Simulation summary

| crystal | space group | system | measured | method | remark | calculated energy band gap [eV] |
|---|---|---|---|---|---|---|
| Mg4ZnCd3In4 | P-43m | - | - | HSEsol | - | 0.00 |
| Ti3V3Mo2WCo3 | Imm2 | - | - | HSEsol | - | 0.00 |
| CdGa2Se2Te2 | C2 | same cell size and shape as MgGa2Se2Te2 | - | r²SCANh | - | 2.04 |
| Fe5Ir | C2/m | - | - | MGGAC | - | 0.00 |
| Mg2HfO4 | Fd-3m | - | - | GLLB-SC | - | 7.93 |
| PbSi4C | Imm2 | - | - | HSE | - | 0.00 |
| SrLa2TiO6 | R-3 | - | - | PBEsol0 | - | 5.51 |
| Ta2CrIr | P4/mmm | under biaxial strain of -2.4% in the (001) plane | - | HSE | - | 0.00 |
| LiGaSn | Fmmm | - | - | GGA-PBEsol | - | 0.00 |
| Pb3SrO4 | Pm-3m | - | - | HSE | - | 0.00 |
| TiZrTaSe6 | P3m1 | +1.5% biaxial (0001) strain at constant perpendicular cell length | - | HSE12 | - | 0.00 |
| BaAu2Zn2 | I4/mmm | - | - | r²SCAN | - | 0.00 |
| LaPtAs | I41md | under biaxial strain of +1.5% in the (110) plane | - | HSE | - | 0.00 |
| CaMg2N2 | P-3m1 | - | band gap = 3.2 eV (trigonal P-3m1, powder, 300 K, diffuse reflectance) | LMBJ | - | 3.56 |
| MgCN2 | R-3m | -3% strain along the [11-20] axis, no transverse cell relaxation | - | HSE | - | 4.86 |
| ZrPd3Au2 | Cmmm | under biaxial strain of +1% in the (001) plane | - | HSE | - | 0.00 |
| BaPbHgO2Br2 | Cm | - | - | HSE | - | 3.86 |
| ordered BaSe0.5Te0.5 | P4/mmm | - | - | HSE | - | 2.49 |
| Au7Rh | Fm-3m | - | - | LDA | - | 0.00 |
| In3AlSb3As | Pmm2 | - | - | r²SCAN+SOC | doubtful: the gap is so narrow that the bands may be crossed or inverted | 0.10 |
| In3Ga2AsBi4 | Imm2 | - | - | r²SCAN | - | 0.00 |
| wolframite-type GaTaO4 | - | uniaxial strain ε = +1% along [100] | unstrained GaTaO4 (P2/c): band gap = 4.61 eV (powder, diffuse reflectance) | r²SCAN+D3(BJ) | - | 4.08 |
| KTaF6 | P42/mcm | - | - | mBEEF | - | 6.88 |
| CaLaPdZn2 | Imm2 | under biaxial strain of +2.4% in the (100) plane | - | HSE | - | 0.00 |